First-principles data

We ran r2SCAN+rVV10 on MoTl6KP8O16F16 in C2/m and found that its mean atomic volume is 16.0 A^3/atom.
When HfInScO5 in Pnma is calculated with HSE06 hybrid DFT, the formation energy per atom is -2.89 eV atom⁻¹.
We ran r2SCAN meta-GGA on LaScSb in I4/mmm and found that its crystallographic density Dx is 5.83 g/cm3, its decomposition energy ΔEd (compound minus competing phases) is -16 meV per atom, its crystal binding energy relative to isolated atoms is 4.54 eV atom⁻¹ and its N(EF) is 0.66 per eV per atom.
When the (310) surface of spinel LiTi2O4 in Fd-3m is calculated with r2SCAN meta-GGA, the electron work function is 3.34 eV.
When Ta2Hf4Sc2C7 in C2/m is calculated with r2SCAN meta-GGA, the net magnetic moment μ is 0.00 μ_B/atom.
We ran r2SCAN meta-GGA on PdCu2GeO4 in C2/m and found that its formation energy per atom is -0.95 eV atom⁻¹.
When the HgNa2Te (110) surface in Fm-3m is calculated with r2SCAN+rVV10, the surface formation energy is 0.37 J/m^2.
We ran DD-RSH-CAM with spin-orbit coupling on ZrRu2Si in Fm-3m and found that its calculated energy by which the lowest direct gap exceeds the band gap with the DD-RSH-CAM functional is 0.08 eV.
When Ti3K4Cl10 in P21/c is calculated with r2SCAN+U, the mean atomic volume is 27.4 A^3/atom.
When V6Sc4C9 in P2/m is calculated with r2SCAN meta-GGA, the mean atomic volume is 10.6 A^3/atom.
When antiperovskite SnCa3O is calculated with r2SCAN+rVV10, the E_surf of the energetically most favourable (001) termination is 1.13 J/m^2.
We ran r2SCAN meta-GGA on the praseodymium orthoaluminate (100) surface in I4/mcm and found that its surface formation energy is 1.56 J/m^2.
We ran HSE06 hybrid DFT on AgMgAsS3 in P213 and found that its calculated E_gap is 2.99 eV.
When Pb2InTe2Br in Cmcm is calculated with r2SCAN+rVV10, the E_exf per unit area is 26.7 meV/Å^2.
When the MgLiCs13Ge16 (001) surface in P21/c is calculated with r2SCAN meta-GGA (remark: perhaps lowered by a distortion), the surface formation energy is 0.23 J/m^2.
When ordered Ga0.5Al1.5O3 in R3 is calculated with DD-RSH-CAM with spin-orbit coupling, the calculated E_gap is 8.65 eV. Measurements on Ga0.5Al1.5O3 (alloy, R-3c) find a band gap of 7.88 eV (film, XPS energy-loss onset).
When the nickel (111) surface (slab: large) is calculated with the study of adsorption in BEEF-vdW (on RPBE's structures), the BEEF-vdW ensemble uncertainty in the C adsorption energy is 0.32 eV, the Bayesian error estimate for the CH3 adsorption energy (BEEF-vdW) is 0.17 eV and the σ_BEEF-vdW(ΔE_ads(C) − ΔE_ads(CH3)) is 0.23 eV.
We ran r2SCANh on SnBeMg15Si15As32 in P1 and found that its net magnetic moment μ is 0.00 μ_B/atom.
When the Pt2Ra (0001) surface in P6/mmm is calculated with r2SCAN+rVV10, the surface formation energy is 1.14 J/m^2.
When Sr3Hg12TeS14 in C2 is calculated with r2SCAN+rVV10, the modulus of elasticity in shear is 15 GPa and the E-modulus is 37 GPa.
We ran HSEsol on ordered Cs2Li2CuGaSe2.5S1.5 in C2 and found that its formation energy per atom is -1.18 eV atom⁻¹.
When RhAcSi3 in I4mm (face: (1 0 0), rich: Si) is calculated with r2SCAN meta-GGA, the surface energy of the most stable (100) termination in the Si-rich limit is 1.09 J/m^2.
When the ZnLi2GeSe2S2 (010) surface in Pc is calculated with HSE06, as a correction to r2SCAN+rVV10, the IP (HSE06) is 6.72 eV and the E_vac − EC (HSE06) is 3.40 eV.
When SnCa3Te4 in Pm-3m is calculated with r2SCAN meta-GGA, the mean atomic volume is 32.3 A^3/atom.
We ran r2SCAN+U on Cs2FeO4 in Pnma and found that its crystallographic density Dx is 4.36 g/cm3.
When the Al2PdLi (221) surface in Fm-3m is calculated with r2SCAN meta-GGA, the electron work function is 3.82 eV.
When MoSn16Ge15Si31As in P1 is calculated with r2SCAN meta-GGA, the formation energy per atom is 0.14 eV atom⁻¹.
We ran r2SCAN+U+rVV10 on CuNi2(PO4)2 in P21/c and found that its mean atomic volume is 10.7 A^3/atom.
We ran r2SCAN meta-GGA on the Zn3Pd4Ti (112) surface in I4/mmm and found that its electron work function is 4.36 eV.
We ran r2SCAN+rVV10 on CsNaSr2Ru6As6 in P4mm and found that its formation energy per atom is -0.64 eV atom⁻¹.
When NdKTe2 in R-3m is calculated with r2SCAN meta-GGA, the crystallographic density Dx is 4.82 g/cm3 and the decomposition energy ΔEd (compound minus competing phases) is -146 meV per atom.
We ran r2SCAN+rVV10 on Cs2Ti9Pb5Bi6 in R3m (remark: the magnetic order is undecided) and found that its net magnetic moment μ is 0.00 μ_B/atom.